Within r2SCAN+D3(BJ), YCuP₂Se₆ (space group P3̄1c) is found to have a mass per unit volume of 4.686 g/cm^3, a mean nearest-neighbour distance of 2.308 Å, a cell length a of 6.462 Å, a length of lattice vector c of 13.49 Å and an Y-site bond length averaged over the 6 nearest neighbours of 2.864 Å.
Within r²SCAN, AuGe₄ (space group P3₁21) is found to have a mass per unit volume of 8.209 g/cm^3, a mean nearest-neighbour distance of 2.640 Å, a cell length a of 6.382 Å, a length of lattice vector c of 8.386 Å and an Au-site bond length averaged over the 8 nearest neighbours of 2.707 Å.
SrZrNi₂Sb₂ (space group R3m) was studied in r²SCAN, where its mass per unit volume equals 6.717 g/cm^3, its mean nearest-neighbour distance equals 2.615 Å, its cell length a equals 4.382 Å, its length of lattice vector c equals 24.07 Å and its Sr-site bond length averaged over the 10 nearest neighbours equals 3.244 Å.
Within GGA-PBEsol, Mo₂WN (space group P6₃/mmc) is found to have a mass per unit volume of 12.51 g/cm^3, a mean nearest-neighbour distance of 2.292 Å, a cell length a of 2.845 Å, a length of lattice vector c of 14.77 Å and a W-site bond length averaged over the 12 nearest neighbours of 2.864 Å.
InAlBAs₃ (space group Pm) (Pm-ordered, unlike-pair fraction 67%) was studied in r²SCAN, where its mass per unit volume equals 4.897 g/cm^3 and its mean nearest-neighbour distance equals 2.281 Å.
NpMn₂Si₂ (space group I4/mmm) was studied in GGA-PBEsol, where its mass per unit volume equals 9.031 g/cm^3, its mean nearest-neighbour distance equals 2.458 Å, its cell length a equals 3.794 Å, its length of lattice vector c equals 10.30 Å and its Mn-site bond length averaged over the 4 nearest neighbours equals 2.337 Å. As measured, NpMn2Si2 (I4/mmm) has a = 3.895, c = 9.538 Å (ThCr2Si2 type).
Li2CdGeSe2Te2 (space group C2) was studied in r²SCAN, where its mass per unit volume equals 4.511 g/cm^3 and its mean nearest-neighbour distance equals 2.526 Å.
Within r²SCAN, BaCu₂O₂ (space group I4₁/amd) is found to have a mass per unit volume of 5.971 g/cm^3, a mean nearest-neighbour distance of 1.992 Å, a cell length a of 5.725 Å, a length of lattice vector c of 10.06 Å and a Ba-site bond length averaged over the 6 nearest neighbours of 2.785 Å. When BaCu2O2 (I41/amd) is measured, a = 5.722, c = 10.064 Å (diffraction).
Cs₆AgAuS₂ (space group P6̄m2) was studied in HSE, where its mass per unit volume equals 3.420 g/cm^3, its mean nearest-neighbour distance equals 3.487 Å, its cell length a equals 8.708 Å, its length of lattice vector c equals 8.622 Å and its S-site bond length averaged over the 6 nearest neighbours equals 3.271 Å.
Cu₃AsS₄ (space group P4̄3m) (+3% axial strain in the [001] direction) was studied in r²SCAN, where its mass per unit volume equals 4.467 g/cm^3, its mean nearest-neighbour distance equals 2.277 Å, its shortest S nearest-neighbour distance equals 2.271 Å, its maximum first-shell S–neighbour separation r_max equals 2.303 Å and its average transverse strain equals -1.128 %. In the lab, unstrained Cu3AsS4 (enargite, Pmn21) shows a density of 4.4 g/cm³ (X-ray cell).
Within r2SCAN+D3(BJ), Ba₂BiSb₃S₈ (space group Cm) is found to have a mass per unit volume of 4.715 g/cm^3, a mean nearest-neighbour distance of 2.549 Å, a cell length a of 21.55 Å, a length of lattice vector b of 5.420 Å, a length of lattice vector c of 6.673 Å and a β angle of the conventional unit cell of 92.58 degrees.
CrTeBr (space group R3m) was studied in rVV10, where its mass per unit volume equals 5.311 g/cm^3, its mean nearest-neighbour distance equals 2.689 Å, its cell length a equals 3.811 Å, its length of lattice vector c equals 19.36 Å and its Cr-site bond length averaged over the 6 nearest neighbours equals 2.691 Å.
Within r²SCAN, ZnTiGa₂ (space group P4/mmm) is found to have a mass per unit volume of 7.068 g/cm^3, a mean nearest-neighbour distance of 2.749 Å, a cell length a of 3.929 Å, a length of lattice vector c of 3.846 Å and a Zn-site bond length averaged over the 12 nearest neighbours of 2.759 Å.
TiFe2Cd (space group P4/mmm) was studied in GGA-PBEsol (remark: doubtful), where its mass per unit volume equals 8.341 g/cm^3, its mean nearest-neighbour distance equals 2.613 Å, its cell length a equals 4.043 Å, its length of lattice vector c equals 3.313 Å and its Cd-site bond length averaged over the 8 nearest neighbours equals 2.613 Å.
ZnMg2S2Se (space group C2) was studied in GGA-PBEsol, where its mass per unit volume equals 3.845 g/cm^3, its mean nearest-neighbour distance equals 2.467 Å, its cell length a equals 6.292 Å, its length of lattice vector b equals 3.899 Å, its length of lattice vector c equals 9.090 Å and its β angle of the conventional unit cell equals 95.23 degrees.
NaGaAsH (space group P6₃mc) was studied in GGA-PBEsol, where its mass per unit volume equals 3.799 g/cm^3, its mean nearest-neighbour distance equals 2.059 Å, its cell length a equals 3.976 Å, its length of lattice vector c equals 10.77 Å and its mean first-shell distance at the Ga site equals 1.680 Å.